Ba₂O₆PbSn (space group Fm3̄m, cubic), (001)-plane biaxial strain: +2%
functional: DFT-PBE
remark: without LO-TO splitting
highest phonon wavenumber at q = 0 (without LO–TO splitting): 634 cm-1

Br₁₀K₃ORe₂ (space group I4/mmm, tetragonal), -2% uniaxial deformation along [001]
functional: DFT-PBE
max. atomic spin moment m_s: 0.975 μ_B

InGaAlN3 (space group Cm), +1.2% uniaxial strain along [100]
functional: PET-MAD-S 1.6 (machine-learned potential)
average volume per atom: 12.3 Å3/atom

cubic SrHfO3 (space group Pm-3m)
functional: DFT-PBEsol
average volume per atom: 13.8 Å3/atom

ordered ZrSe₁.₇₅S₀.₂₅, two-dimensional crystal
functional: DFT-PBE
electron affinity χ: 5.50 eV

Co₂Fe₃Ni (space group Cmmm, orthorhombic), -1% uniaxial deformation along [010]
functional: DFT-PBE
magnetic moment: 2.04 Bohr magnetons per atom

Tl5RbCl5Br (space group Pmmm), -2.4% biaxial strain in the (001) plane, other dimensions held
functional: DFT-PBE
hole conductivity effective mass (directional harmonic mean): 0.460 m₀
E(ε) − E(0): 5.276 meV/atom
average in-plane stress (tensile positive): -1.040 GPa

antiperovskite Co₃GaN
functional: AM05
average volume per atom: 10.1 Å3/atom

wurtzite GaP (space group P63mc)
functional: PW91
lowest zone-centre optic mode frequency (negative when imaginary): 75.64 cm-1

stannous sulfide, two-dimensional crystal
functional: DFT-PBE
electron affinity χ: 3.14 eV

CuNiF4 (space group Cmmm), -1.5% uniaxial strain along [100]
functional: PET-OMat-S (machine-learned potential)
remark: doubtful: it relaxed to a cell whose proportions differ from the given one's by over 8%
average volume per atom: 11.5 Å3/atom

PbFCl-type bismuth(III) oxybromide
functional: MACE-MPA-0+D3(BJ) (machine-learned potential)
lowest zone-centre optic mode frequency (negative when imaginary): 57.78 cm-1

ordered GaSe₀.₅S₀.₅ (space group P6̄m2, hexagonal)
functional: PBE+D3(BJ)
calculated density: 4.550 g/cm3
mean nearest-neighbor separation: 2.407 Å
unit-cell edge length a: 3.684 Å
unit-cell parameter c: 15.56 Å
average distance from the Ga site to its 4 nearest neighbors: 2.419 Å

ordered Ba₀.₅Ca₀.₅TiO₃ (space group Fm3̄m, cubic), (111)-plane biaxial strain: -0.75%
functional: DFT (r2SCAN)
remark: doubtful: the result may have an error that comes from the set-up or the analysis
hole conductivity effective mass (directional harmonic mean): 1.189 m₀

lanthanum scandium oxide (space group P3m1, trigonal)
functional: DFT-PBEsol
computed direct band gap: 3.769 eV
experiment: LaScO3 (Pnma): band gap 6.0 eV (onset of optical conductivity)

MgSiO3 (space group C2/m)
functional: DFT-PBEsol
calculated density: 3.639 g/cm3
mean nearest-neighbor separation: 1.778 Å
unit-cell edge length a: 10.69 Å
b: 2.801 Å
unit-cell parameter c: 6.323 Å
β (conventional cell): 104.7 degrees
experiment: MgSiO3 (enstatite, orthorhombic, Pbca): density 3.2 g/cm³

AsB₄NSb₂ (space group R3m, rhombohedral)
functional: MACE-MPA-0 (machine-learned potential)
formation energy per atom: 0.50 eV/atom

GeTi5C5Sn (space group Cm)
functional: DFT-PBEsol
average DOS within approximately ±0.4 eV of the Fermi level: 0.365 states/eV per atom

Mg₆O₈Si (space group P6₃mc, hexagonal)
functional: r²SCAN0
computed bandgap: 3.07 eV

Nb2O5 (space group P2/m), -2% uniaxial strain along [010]
functional: DFT-PBEsol
hole conductivity effective mass (directional harmonic mean): 1.793 m₀
E(ε) − E(0): 6.727 meV/atom
axial stress under uniaxial loading (tensile positive): -6.960 GPa

AlGa₅N₆ (space group R3, rhombohedral), -0.8% uniaxial deformation along [0001]
functional: DFT-PBE
hole conductivity effective mass (directional harmonic mean): 0.461 m₀
E(ε) − E(0): 0.805 meV/atom
axial stress under uniaxial loading (tensile positive): -2.656 GPa

indium monoantimonide (space group Immm, orthorhombic)
functional: DFT (LDA)
average volume per atom: 26.2 Å3/atom
experiment: InSb (F-43m): volume 33.98 Å³/atom (diffraction)

Ca₂O₆TiV (space group P1̄, triclinic)
functional: PBE+U
max. atomic spin moment m_s: 0.970 μ_B

AsGa₃P₂ (space group P3m1, trigonal)
functional: PET-OMAD-S (machine-learned potential)
C44: 37.65 GPa
ν_VRH: 0.258
Vickers hardness H_V from an empirical formula: 6.389 GPa
aggregate compressional wave velocity V_P: 5.325 km/s
S-wave velocity of the polycrystalline material: 3.042 km/s
θ_D^el: 365.1 K